Computed values

| formula | space group | case | method | remark | result | observed |
|---|---|---|---|---|---|---|
| PtNiSi | F-43m | - | DFT (LDA) | - | V/N 13.9 Å^3/atom | - |
| elemental selenium (Se) | P3₁21 | - | DFT (PBE) | - | hole effective mass m_h* harmonically averaged over directions 0.223 m_e | hole mass 1.4 m_e (trigonal, density-of-states) |
| K₂ZnO₂ | Immm | - | SCAN | - | formation energy -1.33 eV atom⁻¹ | - |
| LiGaMo2O8 | P-1 | -3.6% biaxial strain in the (010) plane | hybrid DFT (HSE06) | - | computed VBM–CBM gap 4.59 eV | - |
| Hf₂Nb₂CrN₅ | I4/mmm | -1.2% biaxial strain in the (001) plane | DFT (r2SCAN) | - | average DOS within approximately ±0.2 eV of the Fermi level 0.361 states/eV per atom; spin polarization ratio near the Fermi energy 14.33 %; maximum site-projected spin moment 2.918 μB | - |
| calcium-ferrite-type CaCr₂O₄ | - | - | DFT (r2SCAN) | - | magnetic moment 0.00 μB per atom | - |
| CaZrMn₂Co₂ | Imm2 | -1% biaxial strain in the (001) plane | DFT (PBEsol) | - | magnetic moment 0.79 μB per atom | - |
| HfV₃Si₈ | Amm2 | - | DFT (PBEsol) | - | V/N 13.5 Å^3/atom | - |
| lanthanum scandium oxide (LaScO₃) | P3̄m1 | on the lattice of LaYO3 | AM05 | - | computed min. direct gap 2.983 eV | unstrained LaScO3 (Pnma): band gap 6.0 eV (onset of optical conductivity) |
| Y2AlBN4 | Cm | - | HSE06@PBE | - | computed VBM–CBM gap 2.86 eV | - |
| Si4Ge3Sn | Pm | +2% biaxial strain in the (001) plane, other dimensions held | hybrid DFT (HSE06) | doubtful: the step to a band edge, which was taken from another method's bands, may not hold here | computed min. direct gap 0.733 eV | - |
| tetradymite-type Sb₂SeTe₂ | - | - | PBE+D3(BJ) | - | formation energy -0.20 eV atom⁻¹ | - |
| WTiSe₄ | P6̄m2 | - | GFN1-xTB (tight binding) | doubtful: it relaxed to a cell whose proportions differ from the given one's by over 8% | V/N 18.8 Å^3/atom | - |
| AgLiTa₂O₆ | R3 | - | DFT (PBE) | - | B_0 111 GPa | - |
| Ti₃Pt₂CuAl₆ | Imm2 | - | DFT (PBE) | doubtful: it includes the strain energy of another functional's geometry | formation energy -0.58 eV atom⁻¹ | - |
| Fe₈Co₇Ni | P4/mmm | at 6 GPa | DFT (PBE) | doubtful | average DOS within approximately ±0.4 eV of the Fermi level 0.820 states/eV per atom; spin polarization ratio near the Fermi energy -59.72 % | - |
| Zn₃In₂S₆ | P3m1 | +3.6% biaxial strain in the (0001) plane, other dimensions held | PBE+D3(BJ) | - | elastic strain energy 24.04 meV per atom; mean in-plane stress σ_∥ (positive = tensile) 4.644 GPa | - |
| Ag₂HgSiTe₄ | I4̄2m | - | DFT (r2SCAN) | doubtful: the gap is so narrow that the bands may be inverted | m_e* 0.04 m_e | - |
| rock salt zirconium(III) nitride | - | - | TPSS | - | V/N 12.1 Å^3/atom | volume 11.99 Å³/atom (diffraction) |
| Rb₂MnTe₂ | Ibam | +4.5% shear strain between [001] and [100] | MACE-MPA-0 (machine-learned potential) | - | elastic strain energy 2.222 meV per atom; shearing stress (τ) 0.376 GPa | - |
| TaRu₂Ag | Fm3̄m | - | DFT (PBEsol) | - | average DOS within approximately ±0.2 eV of the Fermi level 1.312 states/eV per atom; average Fermi velocity 3.043 10⁵ m/s | - |
| TiHfCN | Pm | -0.8% uniaxial strain along [001] | DFT (r2SCAN) | - | d_max from Hf to its first coordination shell 2.295 Å; average transverse strain 0.159 % | - |
| barium ferroniobate (Ba₂FeNbO₆) | Amm2 | +1.6% biaxial strain in the (001) plane, other dimensions held | SevenNet-0 (machine-learned potential) | - | elastic strain energy 6.244 meV per atom; mean in-plane stress σ_∥ (positive = tensile) 4.255 GPa | - |
| NaCd | Pmmn | - | MACE-MPA-0 (machine-learned potential) | doubtful: it relaxed to a cell whose proportions differ from the given one's by over 8% | V/N 26.5 Å^3/atom | - |
| Mo₂SSe₂Te | P3m1 | -0.75% biaxial strain in the (0001) plane | PBE+D3(BJ) | - | relative change in the (0001) interplanar spacing 0.301 % | - |
| InAlN₂ | P3m1 | +1.5% uniaxial strain along [0001] | PBE0 | - | computed min. direct gap 2.631 eV | Al0.5In0.5N (alloy, wurtzite, P63mc): optical gap 2.56 eV (film, sputtered on sapphire, degenerate n-type 10^20-10^21 cm-3, Burstein-Moss shifted) |
| Sr₂RuNbO₆ | C2/m | -2% uniaxial strain along [010] | DFT (PBEsol) | - | average DOS within approximately ±0.2 eV of the Fermi level 0.331 states/eV per atom; spin polarization ratio near the Fermi energy -71.86 %; maximum site-projected spin moment 0.749 μB; elastic strain energy 3.198 meV per atom; uniaxial stress (tension positive) -3.982 GPa | - |
| Pb₂SSe | Fd3̄m | - | PET-OMAD-S (machine-learned potential) | - | formation energy -0.54 eV atom⁻¹ | - |
| MoNbTe₄ | P6̄m2 | - | rev-vdW-DF2 | - | V/N 25.9 Å^3/atom | - |
| ZrTi₂N₃ | Immm | - | DFT (PBE) | - | d_max from Zr to its first coordination shell 2.241 Å | - |
| vanadium(IV) telluride (VTe₂) | - | sheet | DFT (PBE) | - | work function 4.57 eV | - |
| NbVN2 | P3m1 | - | MS2 | - | average DOS within approximately ±0.2 eV of the Fermi level 0.435 states/eV per atom; average Fermi velocity 2.901 10⁵ m/s | - |